DFT results

crystal & symmetry & case & method & remark & result & experiment \\
\hline
PaRu$_2$In & Fm$\bar{3}$m & under biaxial strain of -0.8% in the (001) plane & DFT (PBEsol) & doubtful: the average over energy may be far from the value at the Fermi level itself, and can even change the other way & density of states within about 0.2 eV of the Fermi level 0.780 states/eV per atom; mean Fermi velocity 1.722 10⁵ m/s & - \\
scheelite scandium vanadate & - & -2.4% strain applied along the [110] axis & r2SCAN meta-GGA & - & volume 10.4 Å³/atom & unstrained ScVO4 (I41/amd): volume 11.79 Å³/atom (296 K, diffraction) \\